Computed values

Crystal  Symmetry  Functional  Remark  Result  experiment
tetragonal MgBeS<sub>2</sub>  I-42d, No. 122  HSE06  -  calculated minimum direct band gap 4.18 eV  -
monoclinic Ag<sub>2</sub>HgGeTe<sub>3</sub>S  Cm, No. 8  HSE06  -  calculated minimum direct band gap 0.73 eV; theoretical density 6.21 g cm⁻³; formation energy ΔE<sub>cp</sub> relative to the most competing phases 34 meV/atom  -
monoclinic Sr<sub>4</sub>Cu<sub>2</sub>O<sub>7</sub>  P2<sub>1</sub>/c, No. 14  r2SCAN  -  calculated minimum direct band gap 1.22 eV  -
Ca2Zr3O8  C2/m  HSE06  -  calculated minimum direct band gap 5.50 eV  -
orthorhombic Sc<sub>3</sub>NSe<sub>3</sub>  Pnma, No. 62  HSE06  -  calculated minimum direct band gap 1.80 eV; calculated band gap with SOC 1.69 eV; theoretical density 4.61 g cm⁻³; formation energy ΔE<sub>cp</sub> relative to the most competing phases 104 meV/atom  -
orthorhombic Er<sub>3</sub>O<sub>4</sub>Cl  Cmcm, No. 63  HSE06  4f levels left out  calculated minimum direct band gap 5.68 eV  -
tetragonal Sr<sub>2</sub>OTe  P4/nmm, No. 129  HSE06  -  calculated minimum direct band gap 2.84 eV; calculated band gap with SOC 2.62 eV  -
ZnBeTe2  P-4m2  r2SCANh  -  calculated minimum direct band gap 2.95 eV; calculated band gap with SOC 2.29 eV; theoretical density 5.37 g cm⁻³; formation energy ΔE<sub>cp</sub> relative to the most competing phases 21 meV/atom  -
tetragonal AgCd<sub>2</sub>AlS<sub>4</sub>  I-42m, No. 121  HSE06  -  calculated minimum direct band gap 2.53 eV  -
monoclinic Hf<sub>2</sub>TiO<sub>6</sub>  P2<sub>1</sub>/c, No. 14  r2SCAN0  -  calculated minimum direct band gap 5.82 eV; theoretical density 8.44 g cm⁻³; formation energy ΔE<sub>cp</sub> relative to the most competing phases 27 meV/atom  -
rhombohedral Ga<sub>2</sub>S<sub>3</sub>  R-3c, No. 167  HSE06  -  calculated minimum direct band gap 1.74 eV  Ga2S3 (Cc): band gap = 3.2 eV
monoclinic Lu<sub>2</sub>MoO<sub>6</sub>  C2/c, No. 15  HSE06  -  calculated minimum direct band gap 3.46 eV; theoretical density 8.14 g cm⁻³; formation energy ΔE<sub>cp</sub> relative to the most competing phases 19 meV/atom  -
alpha-CuVO<sub>3</sub>  -  r2SCAN  -  calculated minimum direct band gap 0.63 eV  -
trigonal CdZn<sub>3</sub>O<sub>4</sub>  P3m1, No. 156  r2SCANh  -  calculated minimum direct band gap 1.41 eV; theoretical density 6.07 g cm⁻³; formation energy ΔE<sub>cp</sub> relative to the most competing phases 57 meV/atom  CdZn3O4 (alloy, P63mc): band gap = 2.46 eV (film, near-band-edge luminescence)
monoclinic HfGe<sub>2</sub>O<sub>6</sub>  C2/c, No. 15  HSE06  -  calculated minimum direct band gap 6.00 eV; calculated band gap with SOC 5.97 eV  -
tetragonal MgInAlSe<sub>4</sub>  I-4, No. 82  HSE06  -  calculated minimum direct band gap 2.91 eV  -
monoclinic LuYO<sub>2</sub>(O<sub>2</sub>)  Cm, No. 8  HSE06  -  calculated minimum direct band gap 5.99 eV; calculated band gap with SOC 5.73 eV; theoretical density 7.25 g cm⁻³; formation energy ΔE<sub>cp</sub> relative to the most competing phases 40 meV/atom  -
monoclinic MnSbSe<sub>2</sub>Cl  C2/m, No. 12  HSE06  -  calculated minimum direct band gap 1.84 eV  -
rhombohedral CsPd<sub>2</sub>O<sub>3</sub>  R-3m, No. 166  HSE06  -  calculated minimum direct band gap 2.33 eV; calculated band gap with SOC 1.95 eV; theoretical density 5.86 g cm⁻³; formation energy ΔE<sub>cp</sub> relative to the most competing phases -41 meV/atom  -
orthorhombic In<sub>2</sub>W<sub>3</sub>O<sub>12</sub>  -  HSE06  -  calculated minimum direct band gap 6.18 eV; calculated band gap with SOC 6.12 eV  -
PbBiO2I  I4mm  HSE06  -  calculated minimum direct band gap 3.06 eV  -
double perovskite Ca<sub>3</sub>WO<sub>6</sub>  -  HSEsol  -  calculated minimum direct band gap 4.96 eV; theoretical density 5.30 g cm⁻³; formation energy ΔE<sub>cp</sub> relative to the most competing phases 14 meV/atom  -
AuScS2  R-3m  HSE06  -  calculated minimum direct band gap 3.10 eV  -
tetragonal AgCu<sub>2</sub>SbTe<sub>4</sub>  I-42m, No. 121  HSE06  -  calculated minimum direct band gap 0.38 eV; theoretical density 6.04 g cm⁻³; formation energy ΔE<sub>cp</sub> relative to the most competing phases -1 meV/atom  -
tetragonal Mg<sub>4</sub>CdSe<sub>5</sub>  I-4, No. 82  HSE06  -  calculated minimum direct band gap 3.15 eV  -
orthorhombic YAsTe  Pnma, No. 62  HSE06  -  calculated minimum direct band gap 0.60 eV  -
orthorhombic AgGaO<sub>2</sub>  Pna2<sub>1</sub>, No. 33  HSE06  -  calculated minimum direct band gap 1.96 eV  band gap = 2.2 eV (powder)
rhombohedral CaGa<sub>2</sub>I<sub>6</sub>  R3, No. 146  HSE06  -  calculated minimum direct band gap 3.44 eV  -
chalcopyrite BeSiAs<sub>2</sub>  -  r2SCAN  -  calculated minimum direct band gap 1.34 eV  -
kochkarite (PbBi4Te7)  P-3m1  HSE06+D3  -  calculated minimum direct band gap 0.68 eV; theoretical density 8.27 g cm⁻³; formation energy ΔE<sub>cp</sub> relative to the most competing phases 1 meV/atom  band gap = 0.2 eV, density = 7.94 g/cm³ (kochkarite, measured specific gravity, natural mineral)
zinc-blende ZnS  F-43m  HSE06  -  calculated minimum direct band gap 3.37 eV  band gap = 3.67 eV (cubic, 298 K)
orthorhombic GaSbTe  Pnma, No. 62  HSE06  -  calculated minimum direct band gap 1.05 eV  -